BiSbCl in No. 8
functional: PBE+D3(BJ)
remark: doubtful: the gap is so narrow that the bands may be crossed or inverted
calculated direct band gap: 0.376 eV

Li₃CrP₂O₈ in No. 12
functional: PBE+U
cell parameter a: 8.207 angstrom
lattice parameter b: 5.410 angstrom
lattice parameter c: 6.218 angstrom
angle between the a and c axes of the conventional cell: 90.50 °

SnO2 in P3121, +1% biaxial strain in the (10-10) plane, other dimensions held
functional: LDA
CBM effective mass: 0.24 m₀
measured: unstrained SnO2 (P42/mnm): electron mass = 0.3 m_e (density-of-states)

D03 Mn3Ga in Fm-3m, on the lattice of Ru3Ga
functional: GGA-PBEsol
average nearest-neighbor distance: 2.609 angstrom
average distance from the Mn site to its 8 nearest neighbors: 2.609 angstrom

Mg₂TlGaI₈ in No. 65
functional: GGA-PBEsol
formation energy from the elements: -0.83 eV per atom

EuCu₅Sn in No. 194
functional: PBE+U
formation energy from the elements: -0.16 eV per atom

double perovskite Cs₂NaInCl₆
functional: revPBE
calculated direct band gap: 3.346 eV
measured: optical gap = 4.9 eV (powder, UV-vis absorption)

spinel CdIn₂Se₄
functional: GGA-PBE
remark: doubtful: the gap is so narrow that the bands may be crossed or inverted
calculated band gap: 0.02 eV
measured: CdIn2Se4 (phase not stated): band gap = 1.55 eV (298 K)

CaCd₂ZnO₄ in No. 156
functional: GGA-PBEsol
formation energy from the elements: -1.56 eV per atom

PbCaTi2O6 in P4/mmm, at 8 GPa
functional: GGA-PBEsol
cell parameter a: 3.829 angstrom
lattice parameter c: 7.665 angstrom
density: 6.487 g/cm³
average nearest-neighbor distance: 2.061 angstrom

CsCl-type PtMn
functional: WC
remark: not the ground state
largest local spin magnetic moment μ_spin: 3.831 μB
measured: PtMn (P4/mmm): ordered moment = 4.3 μB (for Mn, atomically ordered)

Ga2Al2B3As7 in I-4m2, -2.4% uniaxial strain along [100]
functional: PET-MAD-S 1.6 (machine-learned potential)
volume per atom: 18.4 Å³ per atom

InScAl2N4 in P3m1, +2% biaxial strain in the (10-10) plane
functional: GGA-PBE
CBM effective mass: 0.26 m₀

InBP2 in R3m
functional: PET-OMat-S (machine-learned potential)
bulk modulus B0: 83 GPa

WSSe in No. 187
functional: PBE+D3(BJ)
volume per atom: 18.6 Å³ per atom

Ga₂AlAs₃ in No. 156, ε_biax = -0.8% in the (10-10) plane
functional: GFN1-xTB (tight binding)
volume per atom: 23.0 Å³ per atom

CrFePtNi in P4mm
functional: GGA-PBE
density: 11.90 g/cm³
average nearest-neighbor distance: 2.551 angstrom
cell parameter a: 2.623 angstrom
lattice parameter c: 7.334 angstrom
average distance from the Cr site to its 12 nearest neighbors: 2.599 angstrom

HfTi₂C₃ in No. 12, under uniaxial strain of +2% in the [100] direction
functional: GGA-PBE
volume per atom: 11.2 Å³ per atom

TiWO₅ in No. 31, +2.25% shear, axes [010] and [100]
functional: MACE-MPA-0 (machine-learned potential)
strain energy per atom: 1.336 meV per atom
shear stress σs: 1.387 GPa

In3PSb2 in Imm2
functional: GGA-PBEsol
lowest ω_opt(Γ) (< 0 if imaginary): 34.52 cm-1

ordered GeS₀.₅Se₀.₅ in No. 166
functional: PW91
formation energy from the elements: -0.28 eV per atom

Ge6Sn2Se7Te in Pm
functional: r²SCAN
formation energy from the elements: -0.21 eV per atom

PbGeSi2N4O2 in P1
functional: MACE-MPA-0 (machine-learned potential)
formation energy from the elements: -0.87 eV per atom

MgPb3O4 in I4mm, +0.75% biaxial strain in the (001) plane
functional: rev-vdW-DF2
CBM effective mass: 0.48 m₀

Ba3HfTi2O9 in Cm
functional: GGA-PBEsol
calculated direct band gap: 2.349 eV

Cs₂AgGaCl₆ in No. 123
functional: PET-OMat-S (machine-learned potential)
volume per atom: 29.3 Å³ per atom

LiAgSiSe₃ in No. 9, under 6 GPa
functional: GGA-PBEsol
volume per atom: 19.0 Å³ per atom

51R-SiC, under uniaxial strain of -0.75% in the [0001] direction
functional: r²SCAN
strain energy per atom: 1.038 meV per atom
applied uniaxial stress (σ > 0 for tension): -4.312 GPa

Sc₂Al₃BN₆ in No. 8
functional: GGA-PBEsol
harmonic average of the effective mass of holes over crystal directions: 3.994 m₀

CoSi2 in I4/mmm
functional: GGA-PBEsol
volume per atom: 11.8 Å³ per atom
measured: CoSi2 (Fm-3m): volume = 12.87 Å³/atom (diffraction)

ordered AlTa₀.₅Nb₀.₅O₄ in No. 8, ε_biax = +2.4% in the (010) plane
functional: SevenNet-l3i5 (machine-learned potential)
volume per atom: 12.5 Å³ per atom

Al2PAs in Cm
functional: PET-OMat-S (machine-learned potential)
volume per atom: 22.2 Å³ per atom